DFT results

r2SCAN run on Mo2Nb2Se3Te5, sheet (remark: doubtful) finished: work function = 4.89 eV
PBE+D3(BJ) run on monoclinic TaPtSe₄ (space group #15), -0.75% uniaxial strain along [010] finished: volume = 21.3 Å³/atom
PBE run on monoclinic ordered Sn₀.₂₅Ge₀.₂₅Si₀.₅O₂ (space group #5), +1% uniaxial strain along [100] finished: mean electron effective mass = 0.61 m_e
r2SCANh run on rutile-type CoF₂, on the lattice of MnF2 finished: calculated smallest direct gap = 3.903 eV, largest spin moment on one atom = 2.801 μB; vs measured: unstrained CoF2 (rutile, P42/mnm): ordered moment = 2.57 μB (powder, for Co, neutron diffraction)